PBE gives a (10-10)-oriented ordered Ga0.5In0.5N surface [No. 166] (t_film = 3.6 Å) a workfunction of 5.27 eV.
MACE-MPA-0 (machine-learned potential) predicts that the point defect Ga_Sn in HfSnS2Se2 [No. 156] (1/4 substitution) (remark: doubtful: it includes the strain energy of another functional's geometry) has a substitution energy of 0.13 eV.
r2SCAN gives the point defect Sb_Se (next to 3 Hg and 1 Zn) in ordered Hg0.5Zn0.5Se [No. 156] (1/16 substitution) a substitution energy of 1.51 eV.
r2SCAN+D3(BJ) gives a two-dimensional structure of InGa2Se3 [No. 8] (1L) a ΔE_f of -0.60 eV per atom.
PBE+D3(BJ) predicts that the (11-20) surface of Mg3ZnSe4 [R-3m] (7.6 Å film) has an ionisation energy of 4.99 eV.
PBEsol gives VRh2Sn [No. 139] a unit-cell edge length a of 4.019 Å, a cell length c of 7.336 Å, a mass per unit volume of 10.52 g/cc, an average nearest-neighbour interatomic distance of 2.721 Å and a minimum distance between any two atoms of 2.721 Å. When it is measured, a = 4.062, c = 7.291 Å (tetragonally distorted Heusler).
PET-OMAD-S (machine-learned potential) predicts that the point defect Ru_Ti⁰ in TiNbRu2 [No. 225] (pure-element reservoirs, 32-atom supercell) has a formation enthalpy of 1.58 eV.
r2SCAN gives the (001) surface of MgHf2O5 [Cmcm] (10.4 Å film) a γ_surf of 1.93 J m-2.
PBEsol gives a (111) film of Mo (about 10 Å thick) a workfunction of 4.10 eV.
PBEsol gives a (010)-oriented CoNiGeSi surface [No. 11] (t_film = 9.7 Å) an average nearest-neighbour interatomic distance of 2.252 Å, a film thickness t from the outermost nuclear positions of 8.163 Å and a minimum distance between any two atoms of 2.196 Å.
PBEsol predicts that the point defect N_i⁰ in beta-Si3N4 [No. 176] (28-atom supercell, Si-rich conditions) has a formation enthalpy of 7.17 eV.
PBE predicts that Se substituting for Br in Rb3Cl2Br [P-6m2] (1 in 4) has a total spin magnetic moment of the cell of 1 Bohr magnetons and a maximum local spin moment of 0.496 Bohr magnetons.
PBEsol gives the (10-10) surface of TiSiC2 [P63mc] (8.4 Å film) an average nearest-neighbour interatomic distance of 1.896 Å, a film thickness t from the outermost nuclear positions of 7.688 Å and a minimum distance between any two atoms of 1.788 Å.
HSE06 gives Ge2SiC3 [Cm] a calculated energy band gap of 0.75 eV.
r2SCAN+SOC gives the point defect Va_Nb⁰ in A15 Nb3Ga (32-atom supercell, Nb-rich conditions) (remark: doubtful: it includes the strain energy of another functional's geometry) a formation enthalpy of 1.94 eV.
r2SCAN+rVV10 gives a two-dimensional structure of ordered Mg0.5Zn0.5I2 [No. 10] (2-layer stack) a calculated energy band gap of 2.45 eV.
PBEsol predicts that Hg substituting for Al in CuAlGeSe4 [I-4] (1 in 5) has a substitution energy of 2.09 eV.
PBE gives a (10-10)-oriented SiC surface [No. 194] (t_film = 9.9 Å) (remark: doubtful: it includes the strain energy of another functional's geometry) a γ_surf of 3.02 J m-2. In the lab, SiC (phase not stated) shows a mean surface energy of 2.8 J/m² (ceramic).
PBE predicts that the point defect N_i⁰ in Hf7TiC4N4 [No. 25] (32-site supercell) has a density of states N(E) averaged over approximately E_F ± 0.4 eV of 0.230 states/eV per atom.
r2SCAN gives the (11-20) surface of PbGe3 [P3m1] (4.2 Å film) an ionisation energy of 4.86 eV.
PBEsol predicts that Sb2InP3 [No. 187] has a unit-cell edge length a of 4.579 Å, a cell length c of 8.515 Å, a mass per unit volume of 4.847 g/cc, an average nearest-neighbour interatomic distance of 2.643 Å and a minimum distance between any two atoms of 2.643 Å.
r2SCAN gives the point defect Va_W⁰ in TaW2N3 [No. 187] (24-site supercell) a density of states N(E) averaged over approximately E_F ± 0.4 eV of 0.222 states/eV per atom.
PBE0 gives the point defect Li_Mg (site 1 of 2) in MgZn2O3 [No. 156] (1/6 substitution) a calculated largest energy gap near the Fermi level of 3.086 eV and a calculated HOMO-LUMO energy gap ΔE_HL of 0.000 eV. Experiment gives MgZn2O3 (alloy, P63mc) a band gap of 3.99 eV (film, optical transmission).
PBE+D3(BJ) gives a sheet of Zr2SSe2Te [Pm] (2 layers) (remark: doubtful) a density of states N(E) averaged over approximately E_F ± 0.2 eV of 0.131 states/eV per atom.